OsLa₂LiO₆ (No. 14) by r²SCAN (remark: without scattering by spins) -> κph,a (300 K, r2SCAN BTE) 3.47 W m-1 K-1, b-axis κl at T = 300 K obtained by solving the BTE with the r²SCAN functional 2.40 W m-1 K-1, lattice thermal conductivity along the c axis at 300 K (BTE, r2SCAN) 3.60 W m-1 K-1, isotopically pure average lattice thermal conductivity at 300 K (r2SCAN, BTE) 3.27 W m-1 K-1, highest principal lattice thermal conductivity (LTC) at 300 K from an r2SCAN phonon BTE calculation 4.00 W m-1 K-1
AlZn₂AgSe₄ (No. 121) by r²SCAN -> κph,a (300 K, r2SCAN BTE) 3.28 W m-1 K-1, b-axis κl at T = 300 K obtained by solving the BTE with the r²SCAN functional 3.28 W m-1 K-1, lattice thermal conductivity along the c axis at 300 K (BTE, r2SCAN) 2.83 W m-1 K-1, phonon MFP at 50% of cumulative κL at 300 K from the Boltzmann transport equation with r2SCAN 75.1 nm, isotopically pure average lattice thermal conductivity at 300 K (r2SCAN, BTE) 3.17 W m-1 K-1, 4ph scattering rate Γ_4ph normalised by the total rate for heat-carrying modes at 300 K (BTE with r2SCAN force constants) 21.6 %
FeAs4 (C2/m) by r²SCAN -> κph,a (300 K, r2SCAN BTE) 26.01 W m-1 K-1, b-axis κl at T = 300 K obtained by solving the BTE with the r²SCAN functional 28.94 W m-1 K-1, lattice thermal conductivity along the c axis at 300 K (BTE, r2SCAN) 20.68 W m-1 K-1, phonon MFP at 50% of cumulative κL at 300 K from the Boltzmann transport equation with r2SCAN 68.0 nm, isotopically pure average lattice thermal conductivity at 300 K (r2SCAN, BTE) 25.29 W m-1 K-1, 4ph scattering rate Γ_4ph normalised by the total rate for heat-carrying modes at 300 K (BTE with r2SCAN force constants) 4.6 %
zircon-type ScPO4 (I41/amd) by r²SCAN -> κph,a (300 K, r2SCAN BTE) 14.24 W m-1 K-1, b-axis κl at T = 300 K obtained by solving the BTE with the r²SCAN functional 14.24 W m-1 K-1, lattice thermal conductivity along the c axis at 300 K (BTE, r2SCAN) 21.86 W m-1 K-1, phonon MFP at 50% of cumulative κL at 300 K from the Boltzmann transport equation with r2SCAN 28.6 nm, isotopically pure average lattice thermal conductivity at 300 K (r2SCAN, BTE) 16.81 W m-1 K-1, 4ph scattering rate Γ_4ph normalised by the total rate for heat-carrying modes at 300 K (BTE with r2SCAN force constants) 7.2 %
MgAl2GeN4 (I-42m) by r²SCAN -> κph,a (300 K, r2SCAN BTE) 93.58 W m-1 K-1, b-axis κl at T = 300 K obtained by solving the BTE with the r²SCAN functional 93.58 W m-1 K-1, lattice thermal conductivity along the c axis at 300 K (BTE, r2SCAN) 90.02 W m-1 K-1, phonon MFP at 50% of cumulative κL at 300 K from the Boltzmann transport equation with r2SCAN 192.6 nm, isotopically pure average lattice thermal conductivity at 300 K (r2SCAN, BTE) 104.74 W m-1 K-1, 4ph scattering rate Γ_4ph normalised by the total rate for heat-carrying modes at 300 K (BTE with r2SCAN force constants) 1.4 %
HfCa₆O₈ (No. 225) by r²SCAN -> κph,a (300 K, r2SCAN BTE) 7.53 W m-1 K-1, b-axis κl at T = 300 K obtained by solving the BTE with the r²SCAN functional 7.53 W m-1 K-1, lattice thermal conductivity along the c axis at 300 K (BTE, r2SCAN) 7.53 W m-1 K-1, phonon MFP at 50% of cumulative κL at 300 K from the Boltzmann transport equation with r2SCAN 52.4 nm, isotopically pure average lattice thermal conductivity at 300 K (r2SCAN, BTE) 7.60 W m-1 K-1, 4ph scattering rate Γ_4ph normalised by the total rate for heat-carrying modes at 300 K (BTE with r2SCAN force constants) 4.1 %
ZnLaCsTe₃ (No. 63) by r²SCAN -> κph,a (300 K, r2SCAN BTE) 1.14 W m-1 K-1, b-axis κl at T = 300 K obtained by solving the BTE with the r²SCAN functional 0.28 W m-1 K-1, lattice thermal conductivity along the c axis at 300 K (BTE, r2SCAN) 0.65 W m-1 K-1, phonon MFP at 50% of cumulative κL at 300 K from the Boltzmann transport equation with r2SCAN 9.0 nm, isotopically pure average lattice thermal conductivity at 300 K (r2SCAN, BTE) 0.69 W m-1 K-1, 4ph scattering rate Γ_4ph normalised by the total rate for heat-carrying modes at 300 K (BTE with r2SCAN force constants) 15.3 %
PdK₂C₂ (No. 164) by r²SCAN -> κph,a (300 K, r2SCAN BTE) 2.09 W m-1 K-1, b-axis κl at T = 300 K obtained by solving the BTE with the r²SCAN functional 2.09 W m-1 K-1, lattice thermal conductivity along the c axis at 300 K (BTE, r2SCAN) 15.30 W m-1 K-1, phonon MFP at 50% of cumulative κL at 300 K from the Boltzmann transport equation with r2SCAN 23.5 nm, isotopically pure average lattice thermal conductivity at 300 K (r2SCAN, BTE) 6.61 W m-1 K-1, 4ph scattering rate Γ_4ph normalised by the total rate for heat-carrying modes at 300 K (BTE with r2SCAN force constants) 21.1 %
AlNaK₂P₂ (No. 72) by r²SCAN -> κph,a (300 K, r2SCAN BTE) 2.65 W m-1 K-1, b-axis κl at T = 300 K obtained by solving the BTE with the r²SCAN functional 1.65 W m-1 K-1, lattice thermal conductivity along the c axis at 300 K (BTE, r2SCAN) 3.84 W m-1 K-1, phonon MFP at 50% of cumulative κL at 300 K from the Boltzmann transport equation with r2SCAN 22.9 nm, isotopically pure average lattice thermal conductivity at 300 K (r2SCAN, BTE) 2.72 W m-1 K-1, 4ph scattering rate Γ_4ph normalised by the total rate for heat-carrying modes at 300 K (BTE with r2SCAN force constants) 8.7 %
CaSn2O3 (Pnma) by r²SCAN+rVV10 -> κph,a (300 K, r2SCAN BTE) 10.26 W m-1 K-1, b-axis κl at T = 300 K obtained by solving the BTE with the r²SCAN functional 2.47 W m-1 K-1, lattice thermal conductivity along the c axis at 300 K (BTE, r2SCAN) 5.49 W m-1 K-1, phonon MFP at 50% of cumulative κL at 300 K from the Boltzmann transport equation with r2SCAN 73.2 nm, 4ph scattering rate Γ_4ph normalised by the total rate for heat-carrying modes at 300 K (BTE with r2SCAN force constants) 7.0 %, largest principal value of the lattice thermal conductivity tensor at 300 K from r²SCAN with van der Waals interactions 10.3 W m-1 K-1
ScIn3N4 (Cm) by r²SCAN -> κph,a (300 K, r2SCAN BTE) 46.00 W m-1 K-1, b-axis κl at T = 300 K obtained by solving the BTE with the r²SCAN functional 63.32 W m-1 K-1, lattice thermal conductivity along the c axis at 300 K (BTE, r2SCAN) 47.86 W m-1 K-1, phonon MFP at 50% of cumulative κL at 300 K from the Boltzmann transport equation with r2SCAN 200.9 nm, isotopically pure average lattice thermal conductivity at 300 K (r2SCAN, BTE) 52.57 W m-1 K-1, 4ph scattering rate Γ_4ph normalised by the total rate for heat-carrying modes at 300 K (BTE with r2SCAN force constants) 5.0 %
beta-NaFeO2-type magnesium silicon nitride by r²SCAN -> κph,a (300 K, r2SCAN BTE) 53.70 W m-1 K-1, b-axis κl at T = 300 K obtained by solving the BTE with the r²SCAN functional 60.91 W m-1 K-1, lattice thermal conductivity along the c axis at 300 K (BTE, r2SCAN) 60.50 W m-1 K-1, phonon MFP at 50% of cumulative κL at 300 K from the Boltzmann transport equation with r2SCAN 216.3 nm, isotopically pure average lattice thermal conductivity at 300 K (r2SCAN, BTE) 61.08 W m-1 K-1, 4ph scattering rate Γ_4ph normalised by the total rate for heat-carrying modes at 300 K (BTE with r2SCAN force constants) 2.0 %; vs experiment: thermal conductivity 21.9 W/(m K) (ceramic), thermal conductivity 23 W/(m K) (polycrystal, 300 K)
InMg₂PN₄ (No. 31) by r²SCAN -> κph,a (300 K, r2SCAN BTE) 33.31 W m-1 K-1, b-axis κl at T = 300 K obtained by solving the BTE with the r²SCAN functional 25.17 W m-1 K-1, lattice thermal conductivity along the c axis at 300 K (BTE, r2SCAN) 31.98 W m-1 K-1, phonon MFP at 50% of cumulative κL at 300 K from the Boltzmann transport equation with r2SCAN 357.8 nm, isotopically pure average lattice thermal conductivity at 300 K (r2SCAN, BTE) 30.72 W m-1 K-1, 4ph scattering rate Γ_4ph normalised by the total rate for heat-carrying modes at 300 K (BTE with r2SCAN force constants) 2.1 %
CuCd2AlS4 (I-4) by r²SCAN -> κph,a (300 K, r2SCAN BTE) 5.64 W m-1 K-1, b-axis κl at T = 300 K obtained by solving the BTE with the r²SCAN functional 5.64 W m-1 K-1, lattice thermal conductivity along the c axis at 300 K (BTE, r2SCAN) 4.96 W m-1 K-1, phonon MFP at 50% of cumulative κL at 300 K from the Boltzmann transport equation with r2SCAN 163.7 nm, isotopically pure average lattice thermal conductivity at 300 K (r2SCAN, BTE) 5.50 W m-1 K-1, 4ph scattering rate Γ_4ph normalised by the total rate for heat-carrying modes at 300 K (BTE with r2SCAN force constants) 17.8 %
calcite-type scandium borate by r²SCAN -> κph,a (300 K, r2SCAN BTE) 18.33 W m-1 K-1, b-axis κl at T = 300 K obtained by solving the BTE with the r²SCAN functional 18.33 W m-1 K-1, lattice thermal conductivity along the c axis at 300 K (BTE, r2SCAN) 17.16 W m-1 K-1, phonon MFP at 50% of cumulative κL at 300 K from the Boltzmann transport equation with r2SCAN 32.7 nm, isotopically pure average lattice thermal conductivity at 300 K (r2SCAN, BTE) 18.13 W m-1 K-1, 4ph scattering rate Γ_4ph normalised by the total rate for heat-carrying modes at 300 K (BTE with r2SCAN force constants) 4.8 %; vs experiment: thermal conductivity 23 W/(m K) (along c, 300 K, absolute steady-state longitudinal heat flow)
Li₅AlO₄ (pentalithium aluminate) (No. 59) by r²SCAN -> κph,a (300 K, r2SCAN BTE) 10.35 W m-1 K-1, b-axis κl at T = 300 K obtained by solving the BTE with the r²SCAN functional 7.68 W m-1 K-1, lattice thermal conductivity along the c axis at 300 K (BTE, r2SCAN) 9.09 W m-1 K-1, phonon MFP at 50% of cumulative κL at 300 K from the Boltzmann transport equation with r2SCAN 25.1 nm, isotopically pure average lattice thermal conductivity at 300 K (r2SCAN, BTE) 9.13 W m-1 K-1, 4ph scattering rate Γ_4ph normalised by the total rate for heat-carrying modes at 300 K (BTE with r2SCAN force constants) 5.0 %
monoclinic MoGd₂O₆ by r²SCAN (remark: without scattering by spins) -> κph,a (300 K, r2SCAN BTE) 2.43 W m-1 K-1, b-axis κl at T = 300 K obtained by solving the BTE with the r²SCAN functional 2.30 W m-1 K-1, lattice thermal conductivity along the c axis at 300 K (BTE, r2SCAN) 3.15 W m-1 K-1, isotopically pure average lattice thermal conductivity at 300 K (r2SCAN, BTE) 2.65 W m-1 K-1, highest principal lattice thermal conductivity (LTC) at 300 K from an r2SCAN phonon BTE calculation 3.21 W m-1 K-1
Zn₂CdMg₂S₅ (No. 119) by r²SCAN+rVV10 -> κph,a (300 K, r2SCAN BTE) 10.67 W m-1 K-1, b-axis κl at T = 300 K obtained by solving the BTE with the r²SCAN functional 10.67 W m-1 K-1, lattice thermal conductivity along the c axis at 300 K (BTE, r2SCAN) 6.20 W m-1 K-1, phonon MFP at 50% of cumulative κL at 300 K from the Boltzmann transport equation with r2SCAN 77.6 nm, isotopically pure average lattice thermal conductivity at 300 K (r2SCAN, BTE) 9.49 W m-1 K-1, 4ph scattering rate Γ_4ph normalised by the total rate for heat-carrying modes at 300 K (BTE with r2SCAN force constants) 12.8 %
Sn₂MgO₅ (No. 63) by r²SCAN -> κph,a (300 K, r2SCAN BTE) 11.47 W m-1 K-1, b-axis κl at T = 300 K obtained by solving the BTE with the r²SCAN functional 10.28 W m-1 K-1, lattice thermal conductivity along the c axis at 300 K (BTE, r2SCAN) 11.81 W m-1 K-1, phonon MFP at 50% of cumulative κL at 300 K from the Boltzmann transport equation with r2SCAN 101.9 nm, isotopically pure average lattice thermal conductivity at 300 K (r2SCAN, BTE) 11.30 W m-1 K-1, 4ph scattering rate Γ_4ph normalised by the total rate for heat-carrying modes at 300 K (BTE with r2SCAN force constants) 9.2 %
Cu₂TeSe₃ (No. 9) by r²SCAN+rVV10 -> κph,a (300 K, r2SCAN BTE) 1.11 W m-1 K-1, b-axis κl at T = 300 K obtained by solving the BTE with the r²SCAN functional 0.85 W m-1 K-1, lattice thermal conductivity along the c axis at 300 K (BTE, r2SCAN) 1.00 W m-1 K-1, phonon MFP at 50% of cumulative κL at 300 K from the Boltzmann transport equation with r2SCAN 29.7 nm, isotopically pure average lattice thermal conductivity at 300 K (r2SCAN, BTE) 0.95 W m-1 K-1, 4ph scattering rate Γ_4ph normalised by the total rate for heat-carrying modes at 300 K (BTE with r2SCAN force constants) 14.7 %
CdCu₂GeTe₃S (No. 8) by r²SCAN+rVV10 -> κph,a (300 K, r2SCAN BTE) 4.24 W m-1 K-1, b-axis κl at T = 300 K obtained by solving the BTE with the r²SCAN functional 3.99 W m-1 K-1, lattice thermal conductivity along the c axis at 300 K (BTE, r2SCAN) 3.75 W m-1 K-1, phonon MFP at 50% of cumulative κL at 300 K from the Boltzmann transport equation with r2SCAN 106.7 nm, isotopically pure average lattice thermal conductivity at 300 K (r2SCAN, BTE) 3.91 W m-1 K-1, 4ph scattering rate Γ_4ph normalised by the total rate for heat-carrying modes at 300 K (BTE with r2SCAN force constants) 15.3 %
AgGaTe₂ (silver gallium telluride) (No. 122) by r²SCAN+rVV10 -> κph,a (300 K, r2SCAN BTE) 1.58 W m-1 K-1, b-axis κl at T = 300 K obtained by solving the BTE with the r²SCAN functional 1.58 W m-1 K-1, lattice thermal conductivity along the c axis at 300 K (BTE, r2SCAN) 1.54 W m-1 K-1, phonon MFP at 50% of cumulative κL at 300 K from the Boltzmann transport equation with r2SCAN 42.4 nm, isotopically pure average lattice thermal conductivity at 300 K (r2SCAN, BTE) 1.58 W m-1 K-1, 4ph scattering rate Γ_4ph normalised by the total rate for heat-carrying modes at 300 K (BTE with r2SCAN force constants) 26.9 %; vs experiment: thermal conductivity 1.7 W/(m K) (polycrystal, 300 K), thermal conductivity 1 W/(m K) (chalcopyrite, 300 K)
zinc-blende BeSe (F-43m) by r²SCAN -> κph,a (300 K, r2SCAN BTE) 100.19 W m-1 K-1, b-axis κl at T = 300 K obtained by solving the BTE with the r²SCAN functional 100.19 W m-1 K-1, lattice thermal conductivity along the c axis at 300 K (BTE, r2SCAN) 100.19 W m-1 K-1, phonon MFP at 50% of cumulative κL at 300 K from the Boltzmann transport equation with r2SCAN 124.2 nm, isotopically pure average lattice thermal conductivity at 300 K (r2SCAN, BTE) 239.99 W m-1 K-1, 4ph scattering rate Γ_4ph normalised by the total rate for heat-carrying modes at 300 K (BTE with r2SCAN force constants) 7.8 %
LaVN3 (P1) by r²SCAN -> κph,a (300 K, r2SCAN BTE) 7.84 W m-1 K-1, b-axis κl at T = 300 K obtained by solving the BTE with the r²SCAN functional 6.27 W m-1 K-1, lattice thermal conductivity along the c axis at 300 K (BTE, r2SCAN) 5.67 W m-1 K-1, phonon MFP at 50% of cumulative κL at 300 K from the Boltzmann transport equation with r2SCAN 46.2 nm, isotopically pure average lattice thermal conductivity at 300 K (r2SCAN, BTE) 6.83 W m-1 K-1, 4ph scattering rate Γ_4ph normalised by the total rate for heat-carrying modes at 300 K (BTE with r2SCAN force constants) 5.3 %